Calculated properties

Formula	Symmetry	Case	Theory	Remark	Result	expt.
Ti4Ir2Co	R-3m	neutral Ti vacancy (7-fold site), 28-atom cell, from the pure elements	BEEF-vdW	doubtful: it includes the strain energy of another functional's geometry	formation energy 2.26 eV	-
Pt1 S1 Se3 Zr1	Cm	isolated sheet, 1L nanosheet	r2SCAN+D3(BJ)	doubtful	hole mass (harmonic mean over directions) 0.361 m_e	-
Mn5Fe2Ni3	P4/mmm	-	r2SCAN	doubtful: it relaxed to a cell whose proportions differ from the given one's by over 8%	density of states within about 0.2 eV of the Fermi level 0.452 states/eV per atom; spin polarisation near the Fermi level -43.96 %; shear modulus (Hill average) 79.56 GPa; Young's modulus (Hill average) 200.7 GPa; elastic constant C11 242.8 GPa; elastic constant C12 89.21 GPa	-
Al1 Bi4 In1 Se8	P2/m	-	SG4	-	density of states within about 0.4 eV of the Fermi level 0.392 states/eV per atom	-
Al1 O4 W1	P2_1/c	-	PBEsol	-	volume 10.1 Å³ per atom	Al1 O4 W1 (C2/m): volume = 9.78 Å³/atom (diffraction)
hexagonal Cr2N	-	Ti_{Cr}, substituted fraction x = 1/18	OFR2	-	density of states within about 0.4 eV of the Fermi level 1.055 states/eV per atom	-
Al1 Ga5 Sn1	P4/mmm	-	r2SCAN-L	-	density of states within about 0.4 eV of the Fermi level 0.388 states/eV per atom	-
Ge1 Nb8	Fmmm	-	r2SCAN+rVV10	-	volume 17.5 Å³ per atom	-
Ga1 Ni1 Pt1 Rh1(1 1 0) surface	F-43m	6.3 Å slab	PBEsol	-	surface energy 1.84 J/m²	-
Br4 Fe1 Tl1	Pnna	-	HSE06	not the ground state	largest spin moment on one atom 4.004 μB	-
Ga2 In6 Se7 Te1	-	neutral Ga_{Se} (site 4 of 7) in a sheet, 32-atom host supercell, chemical potentials taken from the elemental phases	HSE06	doubtful: it includes the strain energy of another functional's geometry	formation energy 3.39 eV	-
Ba2 N3 Nb1	C2/c	neutral V_{N} (site 2 of 4), supercell size: 24 atoms	r2SCAN+D3(BJ)-ATM	doubtful: the moment doesn't fit the electron count, so bands are partly filled on this k-mesh	calculated widest gap near the Fermi level 0.800 eV; calculated gap between filled and empty levels 0.000 eV	-
Ag2 As1 S4 Zn1	I-4	neutral V_{Zn}, 32-atom host supercell, chemical potentials taken from the elemental phases	MACE-MPA-0 (machine-learned potential)	-	formation energy 1.18 eV	-
Ag4 Ca1 Ge3 Sc1 Sr1	I2_12_12_1	-	HISS	doubtful: it includes the strain energy of another functional's geometry	energy of mixing from Ca2ScAg4Ge3 and Sr2ScAg4Ge3 in the P-4m2 structure 2.449 meV/atom	-
Sr2Cu4AsSb3	P-4m2	neutral Sr vacancy, 30-atom cell, from the pure elements	PBEsol	-	formation energy 3.41 eV	-
cubic perovskite CsCdF3	-	-	DD-RSH-CAM	-	calculated widest gap near the Fermi level 8.581 eV; calculated gap between filled and empty levels 8.581 eV	-
MgY3Sc3Se8	R-3m	neutral Se vacancy (6-fold site), 30-atom cell, from the pure elements	r2SCAN	-	formation energy 4.27 eV	-
Bi2 S1 Y3	P-3m1	-	SevenNet-0 (machine-learned potential)	-	elastic constant C44 35.37 GPa; Poisson's ratio (Hill average) 0.359; longitudinal speed of sound in a polycrystal 3.541 km/s; transverse speed of sound in a polycrystal 1.663 km/s; elastic Debye temperature 183.9 K	-
O5 Ta2	Pbam	-	LDA	-	calculated widest gap near the Fermi level 2.924 eV; calculated gap between filled and empty levels 2.924 eV	O5 Ta2 (phase not stated): band gap = 4.2 eV (300 K)
Co1 Fe2 Ni4	R3m	-	MEAM (force field)	-	shear modulus (Hill average) 77.14 GPa; Young's modulus (Hill average) 203.8 GPa; elastic constant C11 316.0 GPa; elastic constant C12 137.3 GPa; elastic constant C13 119.5 GPa; elastic constant C33 326.2 GPa	-
Fe4 Mn1 Sc1	F-43m	Al_{Fe}, substituted fraction x = 1/16	LDA	doubtful: it includes the strain energy of another functional's geometry	substitution energy -0.89 eV	-
NaCrSe2	R3m	S substituting for Se (site 2 of 2), 1 in 14	TASK	-	net spin moment of the cell 21 μB; largest spin moment on one atom 3.493 μB	-
Mo1 Se6 Ta1 W1	Cm	-	r2SCAN-L	doubtful: it includes the strain energy of another functional's geometry	formation energy -0.71 eV per atom	-
La2 Sn5	P2/m	neutral V_{Sn} (site 2 of 6), supercell size: 28 atoms	r2SCAN	-	mean outward shift of the defect site's first shell of neighbours -0.054 Å; largest shift of a host atom 0.221 Å	-
Au1 Cu2 Ga1 S4	I-42m	neutral S_{Au}, 32-atom host supercell, chemical potentials taken from the elemental phases	r2SCAN+SOC	doubtful: it includes the strain energy of another functional's geometry	formation energy 1.37 eV	-
N1 Ni3(11-20) surface	P6_322	6.8 Å slab	GAM	-	density of states within about 0.2 eV of the Fermi level 0.730 states/eV per atom	-
Hf1 O5 Y2	Cmcm	-	r2SCAN	-	volume 15.4 Å³ per atom	-
chalcopyrite CdSiAs2	I-42d	Mn substituting for Si, 25% Mn	mBJ	-	net spin moment of the cell 3 μB; largest spin moment on one atom 3.401 μB	-
monoclinic fergusonite LuNbO4(0 1 0) surface	-	16.2 Å slab	r2SCAN	-	ionization potential 7.49 eV	-
As2 Ge1 Ni5	-	(001)-oriented film, ca. 11 Å thick, in the ordered crystal's own setting, outermost As sites occupied by Sb	HSE06	-	density of states within about 0.2 eV of the Fermi level 0.332 states/eV per atom	-
Ba2 Mn1 S6 U1	Fm-3m	-	PBEsol	-	formation energy -1.51 eV per atom	-
A15 Nb3Al	Pm-3n	Rh_{Nb}, substituted fraction x = 1/24	SOGGA	-	density of states within about 0.4 eV of the Fermi level 1.131 states/eV per atom	-